Computed values

beta-HfMo₂O₈ in C2/c, (001) biaxial strain, ε = +2% | DFT (r2SCAN) (remark: doubtful: two programs disagree under PBEsol) | lattice constant b 8.038 angstrom; vs measured: HfMo2O8 (C2/c): a = 11.414, b = 7.91, c = 7.439 Å (powder X-ray diffraction, on the paper's own axes)
NaMoTl₂F₆ in Fm3̄m, (111) biaxial strain, ε = +1% | r2SCAN+rVV10 | maximum local spin moment 1.957 μB | strain energy E_s 0.675 meV per atom | mean in-plane stress σ_∥ (positive = tensile) 0.690 GPa
Na₂ScO₆I in R3̄ | DFT-PBEsol | B_0 126 GPa
ordered Mg₀.₄Zn₀.₆O in I4/mmm, (001) biaxial strain, ε = +2% | PET-OMAD-S+D3(BJ) (machine-learned potential) | strain energy E_s 6.661 meV per atom | mean in-plane stress σ_∥ (positive = tensile) 5.357 GPa
HfVSe₂Te₂ in P2/m, with the lattice vectors of HfZrSe₂Te₂ | DFT (LDA) | net magnetization 0.2 μB per atom
Ga₃AlN₃As in Pm | MACE-MPA-0 (machine-learned potential) | formation enthalpy -0.4 eV per atom
TaW₂MoSi₈ in Cmmm | HISS | cell volume per atom 13 Å^3/atom
InAuSn in F4̄3m, with the lattice vectors of InNiSn | DFT (r2SCAN) | mean NN distance 2.671 angstrom | Au-site bond length averaged over the 8 nearest neighbours 2.671 angstrom